Experiment gives Ba2FeMoO6 (Fm-3m) an ordered moment of 4.1 μB (for Fe, give or take 0.1, at 10 K, by neutron diffraction, on a powder) and a net moment of 0.39 μB/atom (give or take 0.1, with Fe on 1.5% of the Mo sites, at 5 K, by SQUID magnetometry, on a polycrystal). With r²SCAN, we obtain for double perovskite barium ferromolybdate a max. atomic moment of 3.74 μB, a μ0M of 0.36 T, an absolute value of the spin polarization at EF of 100 % and an energy gain of the FM state over the most stable alternative spin configuration of 34 meV per magnetic atom. With r2SCAN+U, we obtain for MoSrF6 (space group #12) (remark: the magnetic order is undecided) a max. atomic moment of 1.11 μB, a μ0M of 0.00 T and an energy gain of the FM state over the most stable alternative spin configuration of 0.0 meV per magnetic atom.